When the (001) surface of galena (PbS) in Fm-3m (5.9 Å film) is calculated with LDA, the surface energy per unit area is 0.32 J m⁻².
We ran SevenNet-l3i5 (machine-learned potential) on Hf3Zr2C5 in Immm (remark: without LO-TO splitting) and found that its highest-frequency Γ mode without LO–TO splitting is 582 cm^-1.
We ran PBE on Rb2Mg8YLuSb8 in C2/m (remark: doubtful: the gap is so narrow that the bands may be inverted) and found that its conduction-band effective mass is 0.27 mₑ.
We ran PBE on HfZrGe2O8 in I-4 (remark: doubtful: it includes the strain energy of another functional's geometry) and found that its E_mix (ref. HfGeO4 and ZrGeO4, both I41/a) is -0.104 meV atom⁻¹.
When a F-on-O substitution (site 1 of 6) in GaAl3O6 in Cm (substitution level 1/18) is calculated with LDA (remark: doubtful: it includes the strain energy of another functional's geometry), the substitution energy E_sub is 2.19 eV.
We ran HSEsol on a (100)-oriented GeSiN2O surface in P21 (d_slab = 19.2 Å) and found that its ionization potential is 7.74 eV.
We ran r2SCAN on a neutral Sb-on-As antisite defect (site 1 of 4) in Ga3As2Sb in Cm (36-site supercell) and found that its mean outward relaxation of the nearest neighbours around the defect is 0.131 angstrom and its largest displacement of a host atom is 0.151 angstrom.
We ran PBEsol on a neutral B self-interstitial in yttrium nickel borocarbide (YNi2B2C) in I4/mmm (30-site supercell) and found that its density of states within about 0.4 eV of the Fermi energy is 0.406 states/eV per atom.
We ran EAM (force field) on a (110)-oriented TaWMo2 surface in Fm-3m (d_slab = 6.8 Å) and found that its surface energy per unit area is 2.29 J m⁻².
We ran LDA on PbSnSb2 in R3m and found that its volume is 28.9 Å³/atom.
When a neutral vacancy on the Ag sublattice (next to 4 Ag and 8 Au) in Ag3Au5 in I4/mmm (32-site supercell) is calculated with PBEsol, the density of states within about 0.4 eV of the Fermi energy is 0.271 states/eV per atom.
We ran PBEsol on a neutral O vacancy in TiO2-II in Pbcn (24-atom cell) and found that its calculated largest gap near EF is 2.414 eV and its calculated E_gap (HOMO-LUMO) is 0.152 eV. As measured, TiO2 (Pbcn) has a band gap of 3.18 eV (powder, nanostructure, valence-loss EELS and UV-VIS diffuse reflectance).